Calculated properties

crystal & symmetry & system & functional & remark & result & measured \\
\hline
ordered Hg₀.₅Cd₀.₅Te & R3m & start: HSE06 & G0W0 from HSE06 & - & min. E_g^dir (G0W0, HSE06 start) 0.78 eV; E_g^dir − E_g (HSE06+G0W0) 0.00 eV & - \\
Si4SeS7 & Cccm & - & r²SCAN+rVV10 & - & formation energy per atom -0.71 eV per atom & - \\
rock-salt tantalum carbide & - & - & r2SCAN meta-GGA & - & volume 11.1 A^3/atom & volume 11.04 Å³/atom (diffraction) \\
Sc₄Hf₃O₁₂ & R3̄ & ion: Cu, by: interstitial, directions: 1 & HSE06 (on a learned potential's structures, which DFT didn't relax again where its forces were small, with any size correction from that potential's own relaxations, and in HSE06's lattice) & - & HSE06 migration barrier of interstitial Cu along the lowest-energy path 0.68 eV & - \\
TlAs & P3̄m1 & (0001) facet & RPBE & - & CO adsorption energy (RPBE) -0.01 eV; COOH adsorption energy (RPBE) 0.85 eV; ΔE_CO* − ΔE_COOH* calculated with RPBE -0.87 eV & - \\
Ba₂Bi₂O₅ & Pnma & - & r2SCAN meta-GGA & - & magnetization M 0.00 μ_B/atom & - \\
orthorhombic inverse perovskite Sr₃SiO & - & - & r²SCAN+rVV10 & - & volume 25.3 A^3/atom & volume 25.54 Å³/atom (diffraction) \\
NaBa₃SrSiS₄ & I4̄ & - & r2SCAN meta-GGA & - & B_0 38 GPa & - \\
Nb3Ir4Al2Sb3 & P-43m & - & r²SCAN+rVV10 & - & magnetization M 0.00 μ_B/atom & - \\
Hf₂GeTe₂ & P6₃/mmc & (0001) facet & r²SCAN+D4 & - & surface energy per unit area 0.16 J/m2 & - \\
Ba₁₆GdSc₁₅O₄₀ & Pm & (201) facet & r2SCAN meta-GGA & - & surface energy per unit area 0.83 J/m2 & - \\
Rh₂SnTe & Pmn2₁ & (101) facet & r2SCAN meta-GGA & on the Te side of (101), next to Rh & r²SCAN co-adsorption energy of adjacent H₂ fragments -0.38 eV & - \\
BaCaNI & R3m & (101̄7) facet & r2SCAN meta-GGA & - & surface energy per unit area 0.32 J/m2 & - \\
TiVRe₁₀N₆ & P6̄m2 & neutral N vacancy (Vac_N) & r2SCAN meta-GGA & - & ΔM_tot per vacancy 0.00 μB & - \\
Rb₄V₂O₇ & C2/m & - & r2SCAN meta-GGA & - & formation energy per atom -2.46 eV per atom & - \\
Mg6Zn11As2Te14 & Fmm2 & - & r2SCAN meta-GGA & - & density 4.84 g/cc; ΔE vs. competing phases 45 meV per atom; atomization energy per atom 2.59 eV per atom & - \\
Tb₁₃Mg₄₅Si & R3m & H interstitial (Hᵢ) & r2SCAN meta-GGA & 4f moments left out & H–host binding energy for a single guest atom 1.20 eV; change in cell volume induced by one extra hydrogen atom 1.7 Å^3; change in total magnetic moment of the cell on adding one H atom 0.00 μB & - \\
CdBe2Se3 & Fdd2 & - & HSE06 hybrid DFT & - & calculated min. direct gap 3.34 eV & - \\
Ca₂Ti₃Ge₄ & P2₁/c & - & r2SCAN meta-GGA & - & lowest energy among non-FM spin configurations, referenced to FM 10 meV per magnetic atom & - \\
Ni₂Ir₃Zn₃ & P4/mmm & - & GGA-PBEsol & - & modulus of rigidity 107 GPa; elastic modulus 276 GPa & - \\
ferric oxide (Fe₂O₃) & Imm2 & - & HSE06 hybrid DFT & - & largest local moment 3.65 μB; saturation magnetic polarisation J_s 0.00 T; lowest energy among non-FM spin configurations, referenced to FM -346 meV per magnetic atom & Fe2O3 (α, R-3c): ordered moment 4.9 μB (for Fe); Fe2O3 (γ, maghemite, spinel, Fd-3m): saturation magnetisation 0.503 T (298 K, approximate, bulk value) \\
RbLa₄Sb₃S₂ & R3m & - & HSE06 hybrid DFT & - & calculated energy band gap 0.26 eV & - \\
zinc germanate (Zn₂GeO₄) & I4̄2d & treated as non-magnetic & r²SCAN+rVV10 & - & volume 11.9 A^3/atom & Zn2GeO4 (R-3): volume 13.41 Å³/atom (diffraction) \\
K₂VO(P₂O₇) & P2₁2₁2₁ & - & r²SCAN+U & - & surface V_O formation energy 4.04 eV & - \\